HfTi2Ni9 (#194) by DFT-r2SCAN -> average volume per atom 11.8 Å^3/atom
CaTi2O4 (#88) by r2SCAN+U -> average volume per atom 12.6 Å^3/atom [expt.: CaTi2O4 (Cmcm): volume = 10.87 Å³/atom (diffraction)]
Y3NiHfN5 (C2/m) by DFT-r2SCAN -> average volume per atom 12.7 Å^3/atom
HfMo2O5 (#2) by DFT-r2SCAN -> average volume per atom 12.6 Å^3/atom